DFT results

crystal; symmetry; method; volume by a learned potential [Å³ per atom]; formation energy by a learned potential [eV per atom]; energy above rivals by a learned potential [meV per atom]; measured
BaPt2Ga3; Cmcm; the learned potential PET-MAD, at its own relaxed structure and not DFT's; 21.99; -0.670; 172; -
SrCO3; Cc; the learned potential PET-MAD, at its own relaxed structure and not DFT's; 13.66; -2.504; 47; "SrCO3 (Pnma): volume 12.76 Å³/atom (diffraction); SrCO3 (strontianite, Pnma): formation enthalpy -291.4 kcal/mol, or -2.527 eV/atom"
YRuSi; C2/m; the learned potential PET-MAD, at its own relaxed structure and not DFT's; 18.47; -0.781; 108; -
Tl2HgF6; P4/mmm; the learned potential PET-MAD, at its own relaxed structure and not DFT's; 19.56; -1.770; 59; -
RbAu2Bi3; Cmcm; the learned potential PET-MAD, at its own relaxed structure and not DFT's; 33.09; -0.137; 61; -
CaGeSi; I-4m2; the learned potential PET-MAD, at its own relaxed structure and not DFT's; 21.73; -0.421; 89; -
Tl3CuF5; C2/c; the learned potential PET-MAD, at its own relaxed structure and not DFT's; 17.44; -1.819; 28; -
YRhB; I41md; the learned potential PET-MAD, at its own relaxed structure and not DFT's; 16.19; -0.668; 145; -